Calculated properties

When tetragonal LuTiSn (space group P4/nmm, no. 129) is calculated with DFT-HSE06, the atomic volume is 23.1 A^3/atom. We ran DFT-r2SCAN on rhombohedral ordered LiMg₀.₅Cd₀.₅N (space group R3m, no. 160) and found that its atomic volume is 11.3 A^3/atom. When hexagonal MgSnS₂ (space group P6₃mc, no. 186) is calculated with r2SCAN+rVV10+SOC, the atomic volume is 24.9 A^3/atom. When rhombohedral SrLa₂ZrO₆ (space group R3̄, no. 148) is calculated with SevenNet-l3i5 (machine-learned potential), the atomic volume is 16.5 A^3/atom. When rhombohedral Sc₂InSe (space group R3m, no. 160) is calculated with DFT-r2SCAN, the atomic volume is 22.6 A^3/atom. When orthorhombic copper germanium telluride (space group Imm2, no. 44) is calculated with SG4, the atomic volume is 26.1 A^3/atom. We ran PET-OMAD-S (machine-learned potential) on orthorhombic Ag₂ZnGeS₂Se₂ (space group Fmm2, no. 42) and found that its atomic volume is 22.5 A^3/atom. We ran vdW-DF2 on monoclinic ordered BaSi₀.₅Ge₀.₅O₃ (space group P2₁, no. 4) and found that its atomic volume is 17.7 A^3/atom. When WAg (space group P4/nmm) is calculated with DFT (LDA), the atomic volume is 16.0 A^3/atom. When In3Ga2P3Sb2 (space group R3m) is calculated with DFT-PBEsol, the atomic volume is 26.6 A^3/atom. When Mg2Si (space group P4/nmm) is calculated with PET-OMAD-S (machine-learned potential), the atomic volume is 19.7 A^3/atom. When Mg2Si (Fm-3m) is measured, the volume is 21.22 Å³/atom (diffraction). We ran DFT-PBEsol on tetragonal Zr₄PdHg (space group P4/mmm, no. 123) and found that its atomic volume is 20.6 A^3/atom. When rhombohedral CsInO₂ (space group R3̄m, no. 166) is calculated with DFT-r2SCAN, the atomic volume is 17.0 A^3/atom. When tetragonal ZrAuSn₂ (space group P4/mmm, no. 123) is calculated with DFT-HSE06, the atomic volume is 21.1 A^3/atom. We ran DFT-r2SCAN on rhombohedral In₄BNP₄ (space group R3m, no. 160) and found that its atomic volume is 20.8 A^3/atom. When tetragonal TiNbCu₃Al₃ (space group P4mm, no. 99) is calculated with DFT-r2SCAN, the atomic volume is 14.5 A^3/atom. When orthorhombic TaMo₃Ni₂ (space group Fmm2, no. 42) is calculated with BEEF-vdW, the atomic volume is 14.7 A^3/atom. When CaY2Au3 (space group P4/mmm) is calculated with PET-MAD-S 1.6 (machine-learned potential), the atomic volume is 23.5 A^3/atom. We ran PET-OMAD-S (machine-learned potential) on monoclinic ordered LaTa₀.₅Nb₀.₅Se₄ (space group C2, no. 5) and found that its atomic volume is 25.9 A^3/atom. We ran DFT-r2SCAN on ZrAgZn2 (space group P4/mmm) and found that its atomic volume is 17.4 A^3/atom. When trigonal Pb₃Zr₂HfO₉ (space group P3m1, no. 156) is calculated with DFT-PBEsol, the atomic volume is 14.4 A^3/atom. We ran DFT-HSE06 on tetragonal RuCuAl (space group I4mm, no. 107) and found that its atomic volume is 13.1 A^3/atom. When monoclinic ordered LuGaSi₀.₅Ge₁.₅O₇ (space group C2/m, no. 12) is calculated with r2SCAN+D3(BJ), the atomic volume is 9.8 A^3/atom. We ran DFT-r2SCAN on tetragonal Zr₃ScFe₂Pd₂ (space group I4mm, no. 107) and found that its atomic volume is 17.4 A^3/atom. We ran MACE-MPA-0 (machine-learned potential) on tetragonal Cs₂Sr₂AsBi (space group P4mm, no. 99) and found that its atomic volume is 45.3 A^3/atom. We ran DFT-PBEsol on tetragonal Cd₄RhCu (space group I422, no. 97) and found that its atomic volume is 18.3 A^3/atom. We ran DFT-HSE06 on orthorhombic SrCaMgPAs (space group Cmc2₁, no. 36) (P = 0.5 GPa) and found that its atomic volume is 25.7 A^3/atom. When cubic Nb₆AlBi (space group Pm3̄, no. 200) is calculated with DFT-HSE06, the atomic volume is 18.1 A^3/atom. When tetragonal MgZnCuInS₄ (space group I4̄, no. 82) is calculated with MACE-MPA-0 (machine-learned potential), the atomic volume is 21.8 A^3/atom. We ran vdW-DF2 on hexagonal AuAl (space group P6₃/mmc, no. 194) and found that its atomic volume is 20.8 A^3/atom. We ran DFT (LDA) on SrTa2O6 (space group P-31m) and found that its atomic volume is 13.7 A^3/atom. In the lab, SrTa2O6 (Pnma) shows a volume of 13.12 Å³/atom (diffraction). We ran DFT-HSE06 on monoclinic KSeAsS (space group Cc, no. 9) and found that its atomic volume is 33.1 A^3/atom.